Computed values

[LDA] ordered Sc₀.₇₅In₀.₂₅N in I4/mmm, tetragonal: cell volume per atom = 11.3 Å³ per atom
[LDA] CdGa2S4 in Fd-3m: heat of formation = -0.72 eV/atom
[PET-MAD-S 1.6 (machine-learned potential)] InGaAsSb in R3m, rhombohedral: heat of formation = -0.23 eV/atom
[LAK] ZrTi4N5 in Immm, +2% biaxial strain in the (001) plane: DOS within ~0.2 eV of EF = 0.431 states/eV per atom
[PBEsol] Ni₂CuSn in R3m, rhombohedral, -1% biaxial strain in the (0001) plane: a-axis lattice constant = 4.120 angstrom, lattice parameter c = 20.76 angstrom, crystallographic density Dx = 9.786 g/cc, nearest-neighbor distance averaged over all atoms = 2.525 angstrom, shortest Ni–neighbor distance in the first coordination shell = 2.513 angstrom, longest center-to-vertex distance in the Ni coordination polyhedron = 2.957 angstrom
[revPBE] K₂CuGaH₆ in Fm3̄m, cubic, at 3 GPa: DOS within ~0.2 eV of EF = 0.116 states/eV per atom
[WC] HfTiSi2 in P21/m, +2.4% biaxial strain in the (001) plane, other dimensions held: theoretical electronic band gap = 0.00 eV
[r2SCAN+D3(BJ)-ATM] CdSc₂SnO₆ in P6̄m2, hexagonal: cell volume per atom = 13.1 Å³ per atom
[PBE+D3] rutile magnesium difluoride, -1.6% biaxial strain in the (001) plane: theoretical direct gap Eg,dir = 6.987 eV [measured: unstrained MgF2 (P42/mnm): optical gap = 11.8 eV (single crystal, approximate one-photon absorption edge)]
[LDA] TaAg₃ in Pm3̄m, cubic, -3% uniaxial strain along [111]: DOS within ~0.2 eV of EF = 1.894 states/eV per atom
[PBE] β-tin-type indium monoantimonide in I4̄m2, tetragonal: cell volume per atom = 28.3 Å³ per atom [measured: InSb (F-43m): volume = 33.98 Å³/atom (diffraction)]
[SevenNet-0 (machine-learned potential)] Ba₃Zr₂NbO₉ in P4/mmm, tetragonal: B0 = 152 GPa
[vdW-DF-cx] hafnium(IV) silicate in Cmmm, orthorhombic: cell volume per atom = 10.2 Å³ per atom [measured: HfSiO4 (I41/amd): volume = 10.73 Å³/atom (diffraction)]
[EAM (force field)] CoAg2Al in R-3m: cell volume per atom = 15.5 Å³ per atom
[PET-OMAD-S (machine-learned potential)] Al₂NP in P3m1, trigonal, -2% biaxial strain in the (11-20) plane: lowest ω_opt(Γ) (< 0 if imaginary) = 148.3 cm^-1
[GW (G0W0@PBE)] aluminium orthovanadate in Cmmm, orthorhombic: theoretical direct gap Eg,dir = 1.377 eV